Calculated properties

formula  symmetry  system  method  result  experiment
Ga2Mg  I4/mmm  -  r2SCAN  cell length a 3.064 Å; cell length c 11.74 Å; ρ_calc 4.931 g/cm^3; mean nearest-neighbor separation 2.875 Å; separation of the closest pair of atoms 2.828 Å  -
brownmillerite-type In2Sr2O5  -  -  r2SCAN  cell length a 15.86 Å; b-axis lattice constant 6.067 Å; cell length c 5.837 Å  a = 15.84, b = 6.049, c = 5.81 Å (diffraction, on the paper's own axes)
Al3Np  Pm-3m  Zr incorporated on the Np sublattice (ZrNp), 1/8 substitution  PBEsol  cell length a 4.187 Å; average bond length at the dopant site (12 nearest neighbors) 2.953 Å; per-atom volume change ΔV/V0 -1.286 %  -
Cr3Si-type Mo3Si  -  Na incorporated on the Mo sublattice (NaMo), 1/24 substitution  r2SCAN  cell length a 4.893 Å; average bond length at the dopant site (14 nearest neighbors) 2.853 Å; per-atom volume change ΔV/V0 0.467 %  -
Mg2SiO4  I4_1/amd  -  r2SCAN  cell length a 5.694 Å; cell length c 8.051 Å  -
Sr2H2BrI  P4mm  -  r2SCAN  cell length a 4.258 Å; cell length c 8.052 Å  -
W2S3Te  -  Ta incorporated on the W sublattice (TaW) (next to 5 S and 1 Te) in a sheet, 1/12 substitution  r2SCAN  cell length a 3.292 Å; b-axis lattice constant 5.670 Å; thickness excluding van der Waals radii 3.500 Å; average bond length at the dopant site (6 nearest neighbors) 2.511 Å; areal strain based on area per atom 1.334 %  -
Mg4Pd2GaAl  P-6m2  Pt substituting for Pd (next to 3 Al and 8 Mg), 1 in 8  r2SCAN  cell length a 4.383 Å; cell length c 8.623 Å; average bond length at the dopant site (11 nearest neighbors) 2.795 Å; per-atom volume change ΔV/V0 -0.243 %  -